Computed values

WC run on Ni (Im-3m) finished: DOS within ~0.2 eV of E_F = 1.715 states/eV per atom, mean Fermi velocity ⟨v_F⟩ = 2.588 10⁵ m/s, degree of spin polarisation around E_F = -67.51 %, largest local spin magnetic moment μ_spin = 0.595 μ_B; vs expt.: Ni (Fm-3m): ordered moment 0.62 μB (for Ni, neutron scattering)
LDA (VWN) run on rhombohedral Mo1 N2 Zr1 (R-3m, rhombohedral), +4.5% [1-100] uniaxial strain finished: DOS within ~0.2 eV of E_F = 0.625 states/eV per atom, mean Fermi velocity ⟨v_F⟩ = 3.762 10⁵ m/s
r²SCAN run on orthorhombic Nb1 Sc1 Si1 (Fmmm, orthorhombic), [001], [010] shear strain component = +1.5% finished: DOS within ~0.2 eV of E_F = 0.467 states/eV per atom, strain energy E_s = 0.969 meV/atom, shearing stress = 1.177 GPa
PW91 run on orthorhombic Au1 In1 (Cmmm, orthorhombic), P = 4.5 GPa finished: DOS within ~0.2 eV of E_F = 0.261 states/eV per atom, mean Fermi velocity ⟨v_F⟩ = 13.16 10⁵ m/s
AM05 run on tetragonal C2 Mo1 Si1 (P-4m2, tetragonal), biaxially strained by +2% in the (001) plane finished: DOS within ~0.2 eV of E_F = 0.651 states/eV per atom, mean Fermi velocity ⟨v_F⟩ = 3.995 10⁵ m/s, ⟨σ_∥⟩ (tension positive) = 5.423 GPa
GGA-PBE run on rhombohedral Co1 Mn1 (R-3m, rhombohedral) (remark: doubtful) finished: DOS within ~0.2 eV of E_F = 1.651 states/eV per atom, mean Fermi velocity ⟨v_F⟩ = 3.230 10⁵ m/s, largest local spin magnetic moment μ_spin = 0.000 μ_B
GGA-PBEsol run on trigonal Ba2 S6 Ti1 V1 (P-3m1, trigonal), biaxially strained by +1.5% in the (11-20) plane, cell otherwise fixed (remark: doubtful) finished: DOS within ~0.2 eV of E_F = 0.305 states/eV per atom
GGA-PBEsol run on high-temperature hexagonal CsCuCl3 (P63/mmc) finished: DOS within ~0.2 eV of E_F = 0.836 states/eV per atom, degree of spin polarisation around E_F = -95.64 %, largest local spin magnetic moment μ_spin = 0.541 μ_B; vs expt.: CsCuCl3 (hexagonal, P6122): ordered moment 0.58 μB (for Cu, 4.2 K)
GGA-PBEsol run on CuAl3 (C2/m) finished: DOS within ~0.2 eV of E_F = 0.349 states/eV per atom, mean Fermi velocity ⟨v_F⟩ = 11.05 10⁵ m/s, G_H = 40.05 GPa, Hill Young's modulus E_H = 105.9 GPa, Poisson's ratio (Hill) = 0.323, v_L (polycrystal) = 6.138 km/s
GGA-PBE run on hexagonal Mg3 Sc1 (P6_3/mmc, hexagonal) (remark: doubtful) finished: DOS within ~0.2 eV of E_F = 0.785 states/eV per atom
AM05 run on γ′-Fe4C (Pm-3m, cubic), under uniaxial strain of +2.4% in the [110] direction, other dimensions fixed finished: DOS within ~0.2 eV of E_F = 1.056 states/eV per atom, degree of spin polarisation around E_F = -71.13 %, largest local spin magnetic moment μ_spin = 3.044 μ_B
GGA-PBEsol run on rhombohedral Al1 Cr2 Nb1 Se6 (R3, rhombohedral) finished: DOS within ~0.2 eV of E_F = 0.319 states/eV per atom, degree of spin polarisation around E_F = -53.22 %, largest local spin magnetic moment μ_spin = 2.513 μ_B